Within PBEsol, In₅P₃SO₂ (Pmm2) is found to have a V/N of 24.3 Å3/atom.

TaB₂ (I4₁/amd) was studied in vdW-DF3-opt2, where its V/N equals 9.1 Å3/atom. Experimentally, TaB2 (P6/mmm) has a volume of 8.93 Å³/atom (diffraction).

Within LDA, ordered Si₀.₅Sn₀.₅ (P6̄m2) (at 2 GPa) is found to have a V/N of 25.4 Å3/atom.

Within HSE06, AgSb₃ (R3̄m) is found to have a V/N of 26.1 Å3/atom.